Simulation summary

Ga2AlN3 (P3m1) by PBE -> theoretical widest gap near the Fermi level 2.187 eV, theoretical gap between filled and empty levels 2.187 eV [experimental value: Ga2AlN3 (alloy, P63mc): band gap 4.09 eV (film, photoluminescence peak)]
Ge3Si3N8 (R3) by HSE06 -> theoretical widest gap near the Fermi level 4.680 eV, theoretical gap between filled and empty levels 4.680 eV
lanthanum yttriate (P2_1/m), neutral missing oxygen atom (next to 3 La and 1 Y), simulation box of 30 atoms by HSE06@PBE -> theoretical widest gap near the Fermi level 4.095 eV, theoretical gap between filled and empty levels 1.374 eV
lithium bromide (I4/mmm), ε_biaxial = +2%, strain plane (001) by HSE06@PBE -> theoretical widest gap near the Fermi level 5.875 eV, theoretical gap between filled and empty levels 5.875 eV [experimental value: unstrained LiBr (NaCl structure, Fm-3m): band gap 7.6 eV]
Ag2GaAlO4 (P-3m1), tin at the gallium position, on 1 of 4 sublattice sites by PBE -> theoretical widest gap near the Fermi level 0.651 eV, theoretical gap between filled and empty levels 0.000 eV
lithium aluminum disulfide (R3m) by PBE0 -> theoretical widest gap near the Fermi level 3.425 eV, theoretical gap between filled and empty levels 3.425 eV
Mg5ZnO6 (C2/m), nitrogen at the oxygen position (next to 4 Mg and 2 Zn), on 1 of 12 sublattice sites by PBE0 -> theoretical widest gap near the Fermi level 3.102 eV, theoretical gap between filled and empty levels 0.000 eV, net spin moment of the cell 1 μB, largest spin moment on one atom 0.491 μB
hafnium zirconate (Pc), copper at the zirconium position, on 1 of 4 sublattice sites by PBEsol -> theoretical widest gap near the Fermi level 3.338 eV, theoretical gap between filled and empty levels 0.127 eV
Cd8S7Se (Cmmm), phosphorus at the sulfur position (site 2 of 3), doped with 7.14% phosphorus by HSE06 -> theoretical widest gap near the Fermi level 0.543 eV, theoretical gap between filled and empty levels 0.000 eV
Cd6SSe5 (P3m1), arsenic at the selenium position (site 3 of 5), on 1 of 15 sublattice sites by optB88-vdW -> theoretical widest gap near the Fermi level 0.404 eV, theoretical gap between filled and empty levels 0.000 eV
MgZnO2 (C2/m), antimony at the magnesium position (site 2 of 2), on 1 of 6 sublattice sites by PBEsol -> theoretical widest gap near the Fermi level 1.060 eV, theoretical gap between filled and empty levels 0.000 eV [experimental value: Mg0.5Zn0.5O (alloy): band gap 4.5 eV (film, metastable solid solution)]
Ga2Al3As5 (Cm), tin at the gallium position (site 1 of 2), on 1 of 6 sublattice sites by PBEsol -> theoretical widest gap near the Fermi level 0.662 eV, theoretical gap between filled and empty levels 0.000 eV